How well do first-principles methods describe CdC4HO4N3·2H2O (P21/c)?

Volume
- calculated, r2SCAN+rVV10: 10.16 Å³/atom
- measured: 10.47 Å³/atom (298 K, diffraction)